{"compound": "scheelite-type calcium molybdenum oxide", "system": "+2% equibiaxial strain in (001)", "method": "DFT-PBEsol", "remark": "without LO-TO splitting", "highest phonon wavenumber at q = 0 (without LO–TO splitting) [1/cm]": 872, "expt.": "unstrained CaMoO4 (I41/a): highest zone-centre phonon = 879 cm⁻¹ (spontaneous Raman)"}
{"compound": "CaMgAu2", "space_group": "P4/mmm, tetragonal", "system": "sheared by +3.6% between the [100] and [001] axes", "method": "DFT (LDA)", "average DOS within approximately ±0.2 eV of the Fermi level [states/eV per atom]": 0.389, "average electron speed at the Fermi level [10⁵ m/s]": 8.277, "total energy per atom referenced to zero strain [meV/atom]": 2.441, "shear stress component [GPa]": 1.208}
{"compound": "WIr2Ni", "space_group": "I4/mmm, tetragonal", "method": "vdW-DF2", "remark": "without LO-TO splitting", "highest phonon wavenumber at q = 0 (without LO–TO splitting) [1/cm]": 200}
{"compound": "FrPdH", "space_group": "Cmcm, orthorhombic", "method": "r²SCAN+rVV10", "formation energy per atom [eV atom⁻¹]": -0.3}
{"compound": "TiTa3", "space_group": "C2/m, monoclinic", "method": "DFT-HSE06", "average DOS within approximately ±0.4 eV of the Fermi level [states/eV per atom]": 1.238, "max. Γ phonon freq. (computed cell) [1/cm]": 230.2}
{"compound": "HfNb2O4", "space_group": "I41/amd, tetragonal", "method": "PET-OMat-S (machine-learned potential)", "remark": "doubtful: this method may have relaxed the cell to another structure than the given one", "mean atomic volume [Å3/atom]": 12}
{"compound": "CaZn2Se3", "space_group": "P3m1, trigonal", "method": "PET-OMat-S (machine-learned potential)", "remark": "doubtful: the cell is unstable against strain in DFT", "C11 [GPa]": 63.08, "C12 [GPa]": 31.69, "C13 [GPa]": 28.08, "C33 [GPa]": 89.33, "C44 [GPa]": -10.15}
{"compound": "ordered PdIn0.5Ga0.5", "space_group": "P4/mmm, tetragonal", "method": "SevenNet-l3i5 (machine-learned potential)", "shear modulus (VRH average) [GPa]": 11.78, "VRH-averaged elastic modulus E [GPa]": 34.23, "C11 [GPa]": 129.8, "C12 [GPa]": 124.9, "C13 [GPa]": 110.8, "C33 [GPa]": 134.0}
{"compound": "CoPdPt2N", "space_group": "P4/mmm, tetragonal", "system": "keeping the CoPdNi2N lattice", "method": "DFT-PBEsol", "average DOS within approximately ±0.2 eV of the Fermi level [states/eV per atom]": 1.087, "electron spin polarization in an energy window around EF [%]": -40.43, "max. atomic spin moment ms [μB]": 1.182}
{"compound": "Na3InI2Cl4", "space_group": "P-1, triclinic", "method": "DFT-HSE06", "calculated band gap [eV]": 3.1}
{"compound": "CdZn2Te3", "space_group": "C2221, orthorhombic", "method": "DFT-PBEsol", "conduction-band effective mass [m₀]": 0.07}
{"compound": "ordered CsMg0.5Cd0.5As0.25P0.75", "space_group": "Fmm2, orthorhombic", "method": "DFT-HSE06", "mean atomic volume [Å3/atom]": 30}
{"compound": "Ba2ZnGe", "space_group": "Fm-3m, cubic", "method": "DFT-HSE06", "softest optical mode frequency at q = 0 (negative if unstable) [1/cm]": 66.27}
{"compound": "LaIr", "space_group": "P63/mmc, hexagonal", "method": "DFT-HSE06", "average DOS within approximately ±0.2 eV of the Fermi level [states/eV per atom]": 0.307, "average electron speed at the Fermi level [10⁵ m/s]": 5.268}
{"compound": "InAl3S4", "space_group": "P63mc", "method": "DFT (LDA)", "conduction-band effective mass [m₀]": 0.54}
{"compound": "PdPt5Cu2", "space_group": "I4/mmm, tetragonal", "method": "DFT-HSE06", "mean atomic volume [Å3/atom]": 14}
{"compound": "BaAg4Sb2", "space_group": "R-3m, rhombohedral", "method": "DFT-PBEsol", "mass density [g/cc]": 8.156, "nearest-neighbor distance averaged over all atoms [angstrom]": 2.885, "unit-cell edge length a [angstrom]": 4.708, "unit-cell parameter c [angstrom]": 25.85, "average of the 14 shortest interatomic distances from the Ba site [angstrom]": 3.660}
{"compound": "Hf2Pb", "space_group": "I4/mcm, tetragonal", "method": "DFT-PBEsol", "remark": "without LO-TO splitting", "highest phonon wavenumber at q = 0 (without LO–TO splitting) [1/cm]": 209}
{"compound": "ordered Mg0.2Hg0.4Zn0.4Te", "space_group": "Imm2, orthorhombic", "method": "DFT-HSE06", "softest optical mode frequency at q = 0 (negative if unstable) [1/cm]": 21.69}
{"compound": "CuAgBi2O4", "space_group": "C2/m", "method": "DFT-PBEsol", "remark": "doubtful", "average ε∞": 6.940, "mean long-wavelength refractive index": 2.634}
{"compound": "β-cristobalite silicon dioxide", "space_group": "I-42d, tetragonal", "system": "+4.5% equibiaxial strain in (100)", "method": "DD-RSH-CAM", "calculated band gap [eV]": 10.7, "expt.": "unstrained SiO2 (phase not stated): band gap = 9.0 eV (indirect)"}
{"compound": "YScInN3", "space_group": "P2/m", "method": "DFT-PBEsol", "ΘD (elastic) [K]": 585.8}
{"compound": "RaAuSeF", "space_group": "P4/nmm, tetragonal", "method": "DFT-r2SCAN", "softest optical mode frequency at q = 0 (negative if unstable) [1/cm]": -64.76}
{"compound": "wurtzite GaN", "space_group": "P63mc", "system": "+3% biaxial strain in the (10-10) plane", "method": "DFT-HSE06", "mean atomic volume [Å3/atom]": 12, "expt.": "unstrained GaN (P63mc): volume = 11.52 Å³/atom (diffraction)"}
{"compound": "Ba2SrRuO6", "space_group": "R-3, rhombohedral", "method": "MACE-MPA-0 (machine-learned potential)", "remark": "not the ground state", "mean atomic volume [Å3/atom]": 16}
{"compound": "PtSSe", "space_group": "P-3m1", "method": "rVV10", "remark": "without LO-TO splitting", "highest phonon wavenumber at q = 0 (without LO–TO splitting) [1/cm]": 306}
{"compound": "MgMnP", "space_group": "P4/nmm", "method": "WC", "average DOS within approximately ±0.2 eV of the Fermi level [states/eV per atom]": 0.382, "electron spin polarization in an energy window around EF [%]": 23.20, "max. atomic spin moment ms [μB]": 2.021}
{"compound": "HfZrTa2Ge2", "space_group": "I4mm", "method": "DFT-r2SCAN", "softest optical mode frequency at q = 0 (negative if unstable) [1/cm]": 101.0}
{"compound": "PtAl7", "space_group": "C2/m, monoclinic", "method": "DFT-r2SCAN", "average of the 12 shortest interatomic distances from the Pt site [angstrom]": 2.781}
{"compound": "wurtzite BeTe", "space_group": "P63mc", "method": "PET-MAD-S 1.6 (machine-learned potential)", "direction-averaged lattice contribution to the thermal conductivity at 300 K [W/m-K]": 52.80, "κph(300 K) perpendicular to the c axis [W/m-K]": 52.72, "c-axis lattice thermal conductivity at 300 K [W/m-K]": 52.97, "average lattice thermal conductivity of the isotopically pure crystal at 300 K [W/m-K]": 83.66}
{"compound": "Lu2ZrInO", "space_group": "P4/mmm, tetragonal", "system": "keeping the Y2ZrInO lattice", "method": "DFT-PBEsol", "ρ0λ along c [10⁻¹⁶ Ω m²]": 14.86}
{"compound": "Nb3CrC4", "space_group": "Pm-3m", "system": "+2% biaxial strain in the (001) plane", "method": "PET-OMat-S (machine-learned potential)", "mean atomic volume [Å3/atom]": 11}